PET-OMAD-S (machine-learned potential) run on rhombohedral PbIn in R-3m, #166 finished: formation energy from the elements = 0.00 eV/atom; vs measured: PbIn (alloy, Fm-3m): formation enthalpy 2.594 kJ/mol, or 0.01344 eV/atom (315 K, liquid tin solution calorimetry)
PBE+D3(BJ) run on trigonal ordered Ga0.625Al0.375Te in P3m1, #156 finished: formation energy from the elements = -0.30 eV/atom
SCAN run on rhombohedral Y3Sc4N7 in R-3m, #166, R-3m-type order, 29% pairs of dissimilar atoms (remark: doubtful: it includes the strain energy of another functional's geometry) finished: formation energy from the elements = -2.09 eV/atom
DFT-PBEsol run on Li3Zn in Fm-3m finished: formation energy from the elements = -0.08 eV/atom